Simulation summary

crystal  space group  system  theory  remark  calculated E_g^dir [eV]  experiment
SrB6  Pm-3m  on the HSE06 structure  G0W0@HSE06  -  0.86  band gap = 1.15 eV (cubic hexaboride, single crystal, ARPES)
AsI₃  R3̄  lattice parameters and atomic positions from r2SCAN+rVV10  G0W0@r2SCAN  -  3.21  -
W₂Na₂O₇  Cmce  -  revPBE+D3  D3 may have made this false  3.92  -
Nb₂Rb₃AsSe₁₁  Cc  -  BLYP  it relaxed far from the starting structure  1.28  -
1T-ZrS₂  -  lattice parameters and atomic positions from r2SCAN+rVV10  G0W0@r2SCAN, plus r2SCAN's shift by spin-orbit coupling  -  2.60  -
scheelite WSrO₄  -  with r2SCAN cell and atomic positions  r2SCANh  -  5.83  -
gamma-CuI  F4̄3m  lattice parameters and atomic positions from r2SCAN+rVV10  CAM-B3LYP  -  5.46  band gap = 3.1 eV (γ, direct)
inverse spinel In₂MgS₄  Imma  with r2SCAN cell and atomic positions  HSE06 with spin-orbit coupling  -  1.98  -